Calculated properties

rhombohedral AgAl₂Cu₄Ni in R3m, uniaxial [112̄0] strain of +1.6%, laterally clamped | DFT-PBE | mean density of states in a window of roughly ±0.2 eV centred on E_F 0.318 states/eV per atom | strain energy per atom 2.532 meV atom⁻¹ | σ_uniaxial (tensile > 0) 3.706 GPa
hexagonal BaSb₂ in P6/mmm | DFT-PBEsol | B_0 38 GPa
K3TaO8 in I-42m, +1.6% biaxial strain in the (001) plane, other dimensions held | SCAN | CBM effective mass 1.48 m_e
hexagonal BeNaSb in P6₃/mmc, biaxially strained by -2.4% in the (0001) plane | SevenNet-0+D3(BJ) (machine-learned potential) | average volume per atom 21.5 A^3/atom [experiment: unstrained BeNaSb (P63/mmc): volume 23.10 Å³/atom (diffraction)]
tetragonal barium triselenide in P4̄2₁m, under uniaxial strain of -1.5% in the [100] direction | PET-OMat-S (machine-learned potential) | strain energy per atom 0.546 meV atom⁻¹ | σ_uniaxial (tensile > 0) -0.394 GPa
orthorhombic aluminum trihydride in Pnnm | DFT-PBEsol | lowest optical-branch frequency at the BZ center (negative for an imaginary mode) 112.0 cm-1 | average high-frequency dielectric constant 4.248
tetragonal ordered InP₀.₂As₀.₈ in I4̄, biaxially strained by -2% in the (001) plane | SevenNet-0 (machine-learned potential) | lowest optical-branch frequency at the BZ center (negative for an imaginary mode) 58.46 cm-1
orthorhombic Fe₂MnNi₅Pd₄ in Pmm2, biaxially strained by +2% in the (001) plane | DFT-PBEsol | average volume per atom 12.5 A^3/atom
orthorhombic Fe₂Mn in Fmmm, biaxially strained by -0.8% in the (010) plane | DFT-PBE | lattice parameter along the a axis 2.774 Å | b 4.006 Å | lattice constant c 11.97 Å | D_calc 8.316 g/cm³ | average nearest-neighbor distance 2.424 Å | shortest Fe nearest-neighbour distance 2.424 Å
orthorhombic HfSi₄Ta in F222 | DFT-PBEsol | average volume per atom 15.0 A^3/atom
rhombohedral FeO₆Rb₂Se₂ in R3̄m | PBE+U | highest spin moment of any atom 3.760 μ_B
cubic copper(I) arsenide in Pm3̄m | SCAN | average volume per atom 12.4 A^3/atom [experiment: Cu3As (P-3c1): volume 13.48 Å³/atom (diffraction)]